Computed values

Formula & Symmetry & Case & Functional & Remark & Atomic volume [Å^3/atom] & experiment \\
\hline
Hf2MgN & C2/m & - & PBEsol & doubtful: it relaxed to a cell whose proportions differ from the given one's by over 8% & 16.8 & - \\
InSb2Zn2 & I4/mmm & +2.4% isotropic strain within the (110) plane & WC & - & 24.1 & - \\
Ta3Nb2Ni & Cmmm & - & r2SCAN & - & 16.7 & - \\
AuCo4Cu5Hf6 & Amm2 & under an applied pressure of 16 GPa & PET-MAD-S 1.6 (machine-learned potential) & - & 14.0 & - \\
Heusler TiRu2Al & Fm-3m & - & r2SCAN & - & 13.9 & - \\
Hf3CN2 & C2/m & - & PBEsol & - & 11.6 & - \\
C30H18 & P21/c & - & PET-OMAD-S+D3(BJ) (machine-learned potential) & - & 8.8 & volume 9.30 Å³/atom (100 K, diffraction) \\
As3Hf8Ni4P & Cm & -0.75% isotropic strain within the (001) plane & PBEsol & - & 16.4 & - \\